Calculated properties

crystal  symmetry  case  theory  remark  result  expt.
trigonal ZrMn2O6  P-31m  at 7.5 GPa  DFT-LDA  not the ground state  maximum local spin moment 2.325 μ_B  -
cubic LaPt4Ag  F-43m  -  PET-MAD-S 1.6 (machine-learned potential)  -  average volume per atom 19 Å^3/atom  -
tetragonal ScSbSe  P4/nmm  +4.5% uniaxial strain along [001], other dimensions held  MACE-MPA-0 (machine-learned potential)  -  strain energy 13.88 meV per atom; σ (uniaxial, tension positive) 3.705 GPa  -
HfNb2Si2C5  R3m  -  MN15-L  -  calculated electronic band gap 0.0 eV  -
Zr2S3Te  P3m1  -  rVV10  -  lowest zone-center optical phonon frequency (negative if imaginary) 20.64 cm^-1  -
rhombohedral Na2NiO2  R-3m  on the lattice of Ag2NiO2  DFT (PBEsol)  without LO-TO splitting  ω_max(Γ) 506 cm^-1  -
Cd4Hg2STe5  P3m1  -1% biaxial strain in the (0001) plane  M08-HX  -  calculated electronic band gap 2.4 eV  -
CaPdGa6  P4/mmm  on the lattice of CaPdAl6  MACE-MPA-0 (machine-learned potential)  without LO-TO splitting  ω_max(Γ) 216 cm^-1  -
orthorhombic AgPdIn2Bi2  F222  -  MS0  -  density of states within about 0.2 eV of the Fermi energy 0.394 states/eV per atom  -
tetragonal Mn2FeSi  P4/mmm  -  RPA@PBEsol  doubtful: it includes the strain energy of another functional's geometry  formation energy from the elements -0.2 eV atom⁻¹  -
rhombohedral Hf4Pt3NiGe4  R3m  -  PET-OMat-S (machine-learned potential)  -  lowest zone-center optical phonon frequency (negative if imaginary) 47.20 cm^-1; Tr(κL)/3 at 300 K 8.501 W/(m K); lattice contribution to the thermal conductivity normal to the c axis at 300 K 9.344 W/(m K); lattice thermal conductivity in the c direction at 300 K 6.816 W/(m K); orientation-averaged phonon thermal conductivity at 300 K for isotopically pure material 8.608 W/(m K)  -
Pb2AlNbO6  Fm-3m  +2.4% shear strain between [001] and [110]  r2SCAN+rVV10  -  strain energy 2.517 meV per atom; shear stress component 2.806 GPa  -
orthorhombic TiHfMoC3  Imm2  -  HSE06 hybrid DFT  -  formation energy from the elements -0.7 eV atom⁻¹  -
alpha-PbO  P4/nmm  -  r2SCAN+rVV10  without LO-TO splitting  ω_max(Γ) 422 cm^-1  -
2H-Ge  -  -  PET-OMAD-S (machine-learned potential)  -  average volume per atom 23 Å^3/atom  Ge (Fd-3m): volume = 22.64 Å³/atom (298 K, diffraction)
rhombohedral CdTl4Sb4Se  R3m  -  optB88-vdW  -  average volume per atom 38 Å^3/atom  -
cubic MgTiNi2  Fm-3m  -  DFT (PBEsol)  -  formation energy from the elements -0.3 eV atom⁻¹  -
tetragonal Sc6Co3NiZn2  I4mm  -  PET-OMat-S (machine-learned potential)  -  arithmetic mean of the Voigt and Reuss shear moduli 41.69 GPa; aggregate Young's modulus Y (VRH) 108.8 GPa; ω_max(Γ) of the simulation cell 275.3 cm^-1; mixing energy relative to Sc3Co2Zn and Sc3Ni2Zn in the P4/mmm structure 4.551 meV per atom; VRH Poisson's ratio 0.305; polycrystalline longitudinal sound velocity 5.284 km/s  -
orthorhombic ordered In0.5Al0.5P0.5As0.5  Pmm2  +0.75% uniaxial strain along [001]  HSE06 hybrid DFT  without LO-TO splitting  ω_max(Γ) 418 cm^-1  -
orthorhombic Ti2CN  Pnnm  -  r2SCAN meta-GGA  -  average volume per atom 10 Å^3/atom  -
hexagonal ordered Nb2CSi0.5Sn0.5  P-6m2  -  WC  -  density of states within about 0.2 eV of the Fermi energy 0.503 states/eV per atom  -
InGaAl2Sb4  Amm2  -  PET-OMAD-S (machine-learned potential)  -  average volume per atom 30 Å^3/atom  -
tetragonal ZrCuSiP  P4/nmm  -  HSE06 hybrid DFT  -  calculated electronic band gap 0.0 eV  -
rhombohedral Sb4Se3  R-3m  at 3 GPa  optPBE-vdW  -  average volume per atom 28 Å^3/atom  -